Calculated properties

Compound  Space group  experimental value  Functional  Bulk modulus B$_0$ [GPa]
NaBCl$_4$  Cmcm, no. 63  -  PET-MAD-S 1.6 (machine-learned potential)  12
Co$_3$Pt$_2$Fe$_3$  P$\bar{4}$m2, no. 115  -  PET-OMat-S (machine-learned potential)  160
Co$_4$WTi  F$\bar{4}$3m, no. 216  -  EAM (force field)  194
rock-salt LaN  -  bulk modulus 135 GPa (rocksalt (B1), powder, 300 K, high-pressure XRD)  PBE  122